Calculated properties

crystal	space group	method	result	measured
FeB-type HfSi	Pnma, #62	r2SCAN-L	unit cell dimension a 6.882 Å; unit-cell edge length b 3.781 Å; c-axis length 5.225 Å	a = 6.889, b = 3.772, c = 5.223 Å (diffraction, on the paper's own axes)
Mg3Al2Si3O12	Ia-3d	DFT (r2SCAN)	unit cell dimension a 11.449 Å	a = 11.459 Å (298 K, X-ray powder diffraction at 25 °C)
Heusler Co2GeMn	-	OFR2	unit cell dimension a 5.659 Å	a = 5.748 Å
B6Yb	Pm-3m, #221	LAK	average volume per atom 10.1 Å³ per atom	-
Ru2MnGe	Fm-3m	DFT (PBEsol)	average volume per atom 13.0 Å³ per atom	-
beta-Ga2Se3	Cc, #9	r2SCAN-L	theoretical smallest valence-to-conduction band separation at the same k-point 1.36 eV	band gap 1.98 eV (β, 300 K, electrical)
CeS	Fm-3m	vdW-DF3-opt2	polycrystalline shear modulus G 54.5 GPa; Young's modulus of a randomly oriented polycrystal 137 GPa; effective isotropic Poisson ratio 0.257; elastic modulus C11 259 GPa; elastic modulus C12 11.6 GPa; elastic modulus C13 11.6 GPa	-
rock-salt ClNa	Fm-3m, #225	PET-MAD, harmonic, on a structure that the potential relaxed and DFT didn't	ω_TO(Γ) 173 cm-1	zone-centre TO phonon 164 cm⁻¹ (approximate, single infrared absorption band)
GaTe2Tl	I4/mcm, #140	OFR2	unit cell dimension a 8.420 Å; c-axis length 6.813 Å	a = 8.429, c = 6.865 Å (diffraction)
FeB-type BMn	Pnma, #62	revTPSS	net spin moment 0.93 μB/atom	saturation moment per atom 0.96 μB (extrapolated to 0 K)
Ca3WO6	P21/c	r2SCAN+rVV10	average volume per atom 12.7 Å³ per atom	volume 12.91 Å³/atom (diffraction)
spinel ZnCr2S4	Fd-3m	DFT-LDA	polycrystalline shear modulus G 38.0 GPa; Young's modulus of a randomly oriented polycrystal 102 GPa; effective isotropic Poisson ratio 0.335; elastic modulus C11 153 GPa; elastic modulus C12 78.0 GPa; elastic modulus C13 78.0 GPa	-